First-principles data

Calculations on monoclinic Li<sub>2</sub>Al<sub>2</sub>VO<sub>5</sub> in C2/m with r2SCAN+U yield a volume of 8.5 Å³/atom.
Calculations on orthorhombic magnesium orthovanadate (Mg<sub>3</sub>V<sub>2</sub>O<sub>8</sub>) in Cmce with HSEsol yield a volume of 10.8 Å³/atom.
Calculations on rhombohedral Bi<sub>3</sub>B<sub>4</sub>Br<sub>5</sub> in R3 with r2SCAN+rVV10 yield a density of 5.46 g/cm³, an energy above competing phases of 44 meV/atom and a cohesive energy of 3.76 eV/atom.
When CuAlS2 (I-42d) is measured, the volume is 18.38 Å³/atom (diffraction). With r2SCAN+rVV10, we obtain for CuAlS2 in P3m1 a volume of 16.3 Å³/atom.
With r2SCAN+rVV10, we obtain for a cubic Nb<sub>3</sub>V(111) slab in Fm-3m a work function of 3.82 eV.
With DFT-HSE06, we obtain for monoclinic LiCaLaWO<sub>6</sub> in Pc a calculated least direct gap of 4.86 eV.
Measurements on TaON (P21/c) find a volume of 10.76 Å³/atom (diffraction). With DFT-r2SCAN, we obtain for beta-tantalum oxide nitride in P2<sub>1</sub>/c a volume of 10.7 Å³/atom.
With DFT-r2SCAN, we obtain for a trigonal Zn<sub>2</sub>Sc<sub>3</sub>In<sub>5</sub>Sn<sub>2</sub>O<sub>18</sub>(0001) slab in P3 a surface energy of 1.47 J/m2.
With r2SCAN+rVV10, we obtain for monoclinic Cs<sub>2</sub>S<sub>3</sub>O<sub>10</sub> in C2/c a density of 3.34 g/cm³, an energy above competing phases of 3 meV/atom and a cohesive energy of 4.31 eV/atom.
Calculations on YWN3 in Iba2 with DFT-r2SCAN yield a magnetic moment of 0.00 μB/atom.
With DFT-HSE06, we obtain for tetragonal NaAgF<sub>4</sub> in I4/mcm a calculated least direct gap of 3.48 eV and a calculated band gap with spin-orbit coupling of 3.39 eV.
Calculations on monoclinic PbZnAlF<sub>7</sub> in C2/c with DFT-r2SCAN yield a bulk modulus of 79 GPa.
With DFT-r2SCAN, we obtain for Mg6Zr2C in R-3m a volume of 21.3 Å³/atom.
Calculations on the (001) surface of Ti2KSi4O12 in #12 with DFT-r2SCAN yield a surface energy of 0.23 J/m2.
Calculations on orthorhombic Nb<sub>4</sub>CoGa in Cmmm with DFT-r2SCAN yield a largest atomic moment of 1.61 μB, a magnetisation of 0.00 T, a size of the spin polarisation at Fermi level of 0.00 % and a lead of parallel spins over the best other order of -11 meV per magnetic atom.
Calculations on monoclinic Na<sub>2</sub>GeS<sub>3</sub> in P2<sub>1</sub>/c with r2SCAN+rVV10 yield a bulk modulus of 23 GPa.
With r2SCAN+rVV10, we obtain for the (010) surface of C3AsN3F8 in C2/c a surface energy of 0.14 J/m2.
Calculations on the (001) surface of Hf4Ti2Os4Au3 in I4/mmm with DFT-r2SCAN yield a work function of 4.44 eV.
Calculations on tetragonal Fe<sub>2</sub>VAl in P4/mmm with DFT-HSE06 yield a calculated least direct gap of 1.20 eV.
Calculations on a rhombohedral Sc<sub>4</sub>O<sub>4</sub>(OH)<sub>2</sub>S(0001) slab in R-3m with r2SCAN+rVV10 yield a semilocal ionisation energy of 2.61 eV and a semilocal electron affinity of 0.10 eV.
Experimentally, KSCN (Pbcm) has a volume of 20.93 Å³/atom (diffraction). With DFT-r2SCAN, we obtain for KSCN in Pbcm a volume of 20.9 Å³/atom.
Calculations on hexagonal trisodium arsenide (Na<sub>3</sub>As) in P6<sub>3</sub>cm with the study of doping limits (r2SCAN, against HSE06's band edges) yield a p-type doping limit above the valence-band top of -0.03 eV and a n-type doping limit below the conduction-band bottom of -1.00 eV.
Calculations on triclinic Nb<sub>4</sub>O<sub>9</sub>(O<sub>2</sub>) in P1 with derived from HSE06, and from the study of self-trapping (r2SCAN, with the carrier's self-interaction removed), with any spin-orbit correction yield a calculated band gap, with any spin-orbit shift, less the depth of the self-trapped hole's level of 1.83 eV.
With DFT-r2SCAN, we obtain for a cubic TiFe<sub>3</sub>Co<sub>8</sub>Ge<sub>4</sub>(110) slab in Pm-3m (remark: on the TiFeCo4Ge2 side of (110), N next to Ti, H to Co and Ti) a barrier to splitting adsorbed NH3 in r2SCAN of 0.84 eV and a transition-state energy for splitting NH3 in r2SCAN of -0.36 eV.